Simulation summary

In the lab, B4C (R-3m) shows a transverse speed of sound of 8540 m/s (300 K). In the lab, B4C (rhombohedral, R-3m) shows a longitudinal speed of sound of 13780 m/s (300 K, nominally B4C) and a Debye temperature of 1300 K. Calculations on B4C (boron carbide) in Cm with optB88-vdW yield a longitudinal sound velocity of 14.1 km/s, a transverse sound velocity of 8.93 km/s and a Debye temperature TD of 1505 K.

Experimentally, FePS3 (C2/m) has a volume of 19.57 Å³/atom (diffraction). With revPBE+D3, we obtain for FePS3 (iron phosphorus trisulfide) in C2/m (remark: D3 may have made this false) a volume of 18.4 Å3/atom.

In experiments on Cr2SiO4 (Fddd), the volume is 10.89 Å³/atom (diffraction). With BLYP, we obtain for Cr2SiO4 in Fddd a volume of 11.9 Å3/atom.

With revPBE+D3, we obtain for Yb3K6P5S20 in C2/c (remark: it relaxed far from the starting structure) a volume of 26.9 Å3/atom.

Calculations on the Ir-Sn compound IrSn2 in Fm-3m with r2SCAN+D4 yield a formation energy of -0.31 eV/atom.

Calculations on tetragonal sodium borohydride in P4_2/nmc with r²SCAN yield a volume of 8.9 Å3/atom.

Calculations on L21 InTiPd2 with HSEsol yield a spin moment per Ti atom of 0.48 Bohr magnetons.

With HSE, we obtain for δ-aluminum oxyhydroxide in Pmn2_1 a second-order elastic constant C33 of 343 GPa, a second-order elastic constant C44 of 162 GPa and a second-order elastic constant C66 of 128 GPa.